Computed values

NiFe [P-6m2] / r2SCAN meta-GGA / DOS near E<sub>F</sub> (about ±0.4 eV): 0.777 states/eV per atom / spin polarisation of the electronic states near the Fermi level: -65.81 % / largest local spin magnetic moment μ<sub>spin</sub>: 2.774 Bohr magnetons [observed: NiFe (alloy, Fm-3m): ordered moment 2.6 μB (for Fe, neutron diffuse scattering)]